{"formula": "CdZnTe2", "sg": "R3m", "xc": "PBE", "density [g/cm³]": 5.480, "mean distance to the nearest neighbour [Å]": 2.726, "lattice constant a [Å]": 4.518, "lattice constant c [Å]": 22.27, "mean distance from the Te site to its 4 nearest neighbours [Å]": 2.774}
{"formula": "Zn2Hg2S3Se", "sg": "Pmm2", "case": "+1.6% strain along the [100] axis, no transverse cell relaxation", "xc": "SevenNet-l3i5+D3(BJ) (machine-learned potential)", "energy relative to the unstrained cell [meV/atom]": 1.644, "uniaxial stress, positive in tension [GPa]": 1.388}
{"formula": "fluorite-type CoSi2", "sg": "Fm-3m", "case": "at 6 GPa", "lab value": "CoSi2 (Fm-3m) at ambient pressure: volume = 12.87 Å³/atom (diffraction)", "xc": "PW91", "volume [Å³/atom]": 12.5}
{"formula": "CrTaN2", "sg": "Cm", "xc": "PBEsol", "remark": "not the ground state", "density of states within about 0.2 eV of the Fermi level [states/eV per atom]": 0.603, "mean Fermi velocity [10⁵ m/s]": 3.230, "spin polarisation near the Fermi level [%]": 37.09}
{"formula": "Ga3B2NP4", "sg": "R3m", "xc": "r2SCAN", "volume [Å³/atom]": 15.0}
{"formula": "Mg (magnesium metal)", "sg": "C2/m", "xc": "LDA", "remark": "doubtful", "density of states within about 0.2 eV of the Fermi level [states/eV per atom]": 0.451, "mean Fermi velocity [10⁵ m/s]": 9.101}
{"formula": "MnCo3", "sg": "P4/mmm", "case": "+2% biaxial (001) strain at constant perpendicular cell length", "xc": "PBE", "calculated band gap [eV]": 0.00}
{"formula": "gamma-molybdenum monocarbide", "xc": "PBE", "volume [Å³/atom]": 10.4}
{"formula": "nisbite (nickel diantimonide)", "case": "(010)-plane biaxial strain: +0.8%", "xc": "r2SCAN", "longest distance from Sb to its first shell of neighbours [Å]": 2.895, "strain normal to the (010) plane [%]": -0.387}
{"formula": "Cd2SSe", "sg": "P4/mmm", "xc": "PBEsol", "remark": "without LO-TO splitting", "top optical phonon [cm-1]": 204}
{"formula": "AgSb2", "sg": "P21/c", "xc": "MACE-MPA-0 (machine-learned potential)", "volume [Å³/atom]": 30.7}
{"formula": "pyrochlore cadmium pyroantimonate", "xc": "MACE-MPA-0 (machine-learned potential)", "longitudinal speed of sound in a polycrystal [km/s]": 6.099, "transverse speed of sound in a polycrystal [km/s]": 3.431, "elastic Debye temperature [K]": 485.0}